TiO2 [Fd-3m], -0.75% biaxial strain in the (110) plane | GFN1-xTB (tight binding) | cell volume per atom: 21.0 A^3/atom; vs lab value: unstrained TiO2 (P42/mnm): volume 10.39 Å³/atom (300 K, diffraction)
Ti-Ni-Al compound TiNi2Al [No. 225] | DFT (PBE) | cell volume per atom: 12.8 A^3/atom